Calculations on Pt₃Cd₃Ga₂ [No. 25] with rev-vdW-DF2 yield an average DOS within approximately ±0.2 eV of the Fermi level of 0.335 states/eV per atom. Calculations on LaCuO3 [Pm-3m] (started as P4/mmm) with DFT-LDA yield an average DOS within approximately ±0.2 eV of the Fermi level of 0.229 states/eV per atom. Calculations on an ultrathin sheet of PbSn₃O₄ (uniaxial strain εxx = +2.4%, x ∥ shortest lattice vector) with HSE06@PBE yield a calculated energy gap of 3.30 eV. With PET-MAD-S 1.6 (machine-learned potential), we obtain for In₃GaNSb₃ [No. 38] a Voigt–Reuss–Hill shear modulus of 22.37 GPa, a Young's modulus E in the Hill approximation of 58.98 GPa, a ν (Hill average) of 0.318, a Vickers hardness (empirical model) of 3.378 GPa, a polycrystalline longitudinal elastic wave velocity vl of 3.761 km/s and a vt (polycrystal) of 1.942 km/s. With GLLB-SC, we obtain for spinel Y₂CdS₄ [No. 227] (biaxially strained by -1.5% in the (001) plane) an orientationally averaged effective hole mass (harmonic average) of 0.675 m_0. With GGA-PBEsol, we obtain for MgCdZnO₃ [No. 8] (at 4 GPa) (remark: doubtful) an orientationally averaged effective hole mass (harmonic average) of 0.542 m_0. With GGA-PBE, we obtain for beta-Y2Si2O7 [C2/m] a calculated direct gap Eg,dir of 4.884 eV. With PBE0, we obtain for ordered Sn₀.₅Si₀.₅O₂ [No. 109] (under uniaxial strain of +1% in the [001] direction) a calculated direct gap Eg,dir of 4.561 eV. With DFT-LDA, we obtain for ordered W₀.₅Mo₀.₅O₃ [No. 6] (+2.25% shear, axes [100] and [010]) a calculated energy gap of 1.28 eV. Calculations on TiNiGe₂Si₂ [No. 5] with PET-OMat-S (machine-learned potential) yield an E_form of -0.12 eV/atom. With RPBE, we obtain for Ga6O [R-3m] a calculated energy gap of 0.00 eV. Calculations on ordered PtGe₀.₅Si₀.₅ [No. 6] with PET-OMat-S (machine-learned potential) yield a minimum optical phonon frequency ω_min at the Γ point (imaginary modes negative) of 59.26 cm-1. Calculations on L12 scandium trialuminide with SevenNet-l3i5 (machine-learned potential) yield a polycrystalline longitudinal elastic wave velocity vl of 6.605 km/s, a vt (polycrystal) of 3.431 km/s and an elastic Debye temperature θD of 440.8 K. Calculations on In₃GaAl₂N₆ [No. 8] (biaxially strained by +2.4% in the (001) plane) with GGA-PBEsol yield a longest In–neighbour distance in the first coordination sphere of 2.208 Å and a strain perpendicular to the (001) plane of -2.046 %. With GGA-PBE, we obtain for SnCSi [Pm] a volume per atom of 18.1 Å³ per atom. Calculations on MoSeTe [No. 187] with PBE+D3(BJ) (remark: doubtful) yield an ε(0) of 18.1. Calculations on Ru₂FePb [No. 225] with GGA-PBEsol yield a density of 12.70 g/cm³, an average nearest-neighbor distance of 2.703 Å, a cell parameter a of 6.242 Å and an average distance from the Pb site to its 8 nearest neighbors of 2.703 Å. With GGA-PBE, we obtain for K4P3Br3 [Cm] a volume per atom of 42.4 Å³ per atom. Calculations on CdSnO2 [Imma] with r²SCAN+rVV10 (remark: doubtful) yield an orientationally averaged effective hole mass (harmonic average) of 0.429 m_0. With PET-MAD-S 1.6 (machine-learned potential), we obtain for SnC3Si [R3m] an E_form of 0.73 eV/atom. Calculations on an ultrathin sheet of hafnium diselenide (HfSe₂) with LAK yield an electron affinity χ of 4.77 eV. Calculations on KGaSe₂ [No. 122] with PET-OMat-S (machine-learned potential) (remark: without LO-TO splitting) yield an ω_max(Γ) of 238 cm-1. With GGA-PBEsol, we obtain for V3PdCu3Mg [P4mm] a volume per atom of 13.2 Å³ per atom. With rev-vdW-DF2, we obtain for ScHfIr4 [F-43m] (on the lattice of ScHfCo4) a calculated energy gap of 0.00 eV. Calculations on CsLuTi₂O₆ [No. 38] (at 3 GPa) with r²SCAN yield a cell parameter a of 7.659 Å, a b-axis length of 5.632 Å, a c-axis length of 5.735 Å, a density of 6.707 g/cm³, an average nearest-neighbor distance of 2.006 Å and a minimum distance from Cs to its nearest neighbors of 2.816 Å. Calculations on PtSi [P213] (on the lattice of CoSi) with SevenNet-0 (machine-learned potential) (remark: without LO-TO splitting) yield an ω_max(Γ) of 437 cm-1. Measurements on Sb2Te3 (R-3m) find a volume of 31.24 Å³/atom (diffraction). With CHGNet 0.3.0+D3(BJ) (machine-learned potential), we obtain for antimony telluride (Sb₂Te₃) [No. 166] a volume per atom of 31.6 Å³ per atom. Calculations on SrFe2ZrO6 [R32] with PW91 yield an average DOS within approximately ±0.2 eV of the Fermi level of 0.433 states/eV per atom, a spin polarisation near the Fermi level of -75.14 % and a max. atomic spin moment ms of 2.575 Bohr magnetons. In the lab, Ni0.5Pt0.5 (alloy, Fm-3m) shows an ordered moment of 0.28 μB (for Ni, magnetic diffuse neutron scattering). Calculations on L10 NiPt [No. 123] with GGA-PBE yield an average DOS within approximately ±0.2 eV of the Fermi level of 1.470 states/eV per atom, an avg. Fermi velocity vF of 3.177 10⁵ m/s, a spin polarisation near the Fermi level of -43.28 % and a max. atomic spin moment ms of 0.687 Bohr magnetons. With GGA-PBE, we obtain for GaAl₂Sb₃ [No. 44] a density of 4.495 g/cm³, an average nearest-neighbor distance of 2.692 Å, a cell parameter a of 4.402 Å, a b-axis length of 13.20 Å, a c-axis length of 6.217 Å and an average distance from the Sb site to its 4 nearest neighbors of 2.694 Å. Calculations on TiMo₃N₄ [No. 10] with GGA-PBE yield an E_form of -0.73 eV/atom. Calculations on Mg3Hg3Zn2Se8 [Cmm2] with r²SCAN yield an elastic Debye temperature θD of 201.2 K.